Computed values

rhombohedral Os3 Re1 Si4 (space group R3) was studied in r2SCAN, where its K0 equals 236 GPa.
tetragonal Ge2 Ru2 Tm1 (space group I4/mmm) was studied in r2SCAN, where its ρ(300 K) equals 23.7 micro-ohm cm.
NiB4O7 (space group Cmcm) was studied in r²SCAN+U, where its K0 equals 236 GPa.
Measurements on Ni2 Si2 U1 (I4/mmm) find a volume of 15.01 Å³/atom (diffraction). Within r2SCAN, tetragonal Ni2 Si2 U1 (space group I4/mmm) is found to have a volume per atom of 14.9 A^3/atom.
Within r2SCAN, orthorhombic Ni1 P1 Sc1 (space group Pnma) is found to have a shear modulus of 97 GPa and a modulus of elasticity in tension of 242 GPa.
monoclinic Ce1 K2 Mn1 O4 (space group P2/c) (temperature: 300) was studied in r²SCAN+U, where its four-phonon scattering fraction for heat-carrying modes at 300 K from the Boltzmann transport equation with r2SCAN+U equals 12.4 % and its MFP above which phonons contribute half of κL at 300 K from the Boltzmann transport equation with r²SCAN+U equals 12.2 nm.
tetragonal As1 In4 P3 (space group I4̄2m) was studied in an optimally tuned hybrid (PBE-based), where its tuned short-range exact-exchange admixture equals 21.8 % and its spread of the WF selected for tuning equals 3.74 Å².
tetragonal Ag1 Al1 Cd2 Se4 (space group I4̄2m) was studied in HSE06, where its formation energy per atom equals -0.77 eV per atom.
monoclinic Gd2 Ni2 O5 (space group Cc) was studied in r²SCAN+U, where its shear modulus equals 47 GPa and its modulus of elasticity in tension equals 126 GPa.
orthorhombic S6 Ta3 Te2 W1 (space group Imm2) was studied in rev-vdW-DF2, where its formation energy per atom equals -0.84 eV per atom.
orthorhombic Bi2 O5 Te1 (space group Aem2) was studied in HSE06+D3, where its formation energy per atom equals -1.17 eV per atom.
L12 AgAu₃ was studied in r²SCAN+rVV10, where its formation energy per atom equals -0.06 eV per atom.